DFT results

Ca2Bi intermetallic (I4/mmm, no. 139)
functional: DFT (r2SCAN)
average volume per atom: 33 Å³/atom
measured: volume = 30.71 Å³/atom (diffraction)

ZnFe2O4 (Imma)
functional: r²SCAN+U
shear modulus μ: 71 GPa
Young's modulus E: 189 GPa
measured: ZnFe2O4 (Fd-3m): shear modulus = 62.5 GPa (single crystal, Hill average of ultrasonic elastic constants of Watanabe et al.)

BaSi6ON8 (Imm2, no. 44), (110) face
functional: DFT (r2SCAN)
remark: may be polar
surface energy σ: 2.5 J/m^2

PaCu2Ga2 intermetallic (P4/nmm, no. 129)
functional: r²SCAN-L
magnetization M: 0.0 μ_B/atom

Li2PdGe (lithium palladium germanide) (F-43m, no. 216), (110) face
functional: r²SCAN+rVV10
WF: 3.9 eV

AgPS (Pnma, no. 62), C interstitial
functional: the study of a defect (r²SCAN, against HSE06's band edges)
E_form (mid-gap Fermi level, growth conditions favoring the defect): 3.29 eV
interstitial formation energy at mid-gap (elemental reference): 3.29 eV

ZnK2Ge2O6 (C222_1, no. 20)
functional: perturbation theory for the dielectric response (r²SCAN)
ε∞ (polaron model input): 2.83

ordered In0.5GaAl0.5O3 (C2/c, no. 15)
functional: r²SCAN+rVV10
average volume per atom: 11 Å³/atom